FeC4O4Br2 (C2): calculated and measured properties

### Volume
| source | value | notes |
|---|---|---|
| lab | 18.77 Å³/atom | 120 K, diffraction |
| r2SCAN+U+rVV10 | 18.22 Å³/atom | calculated |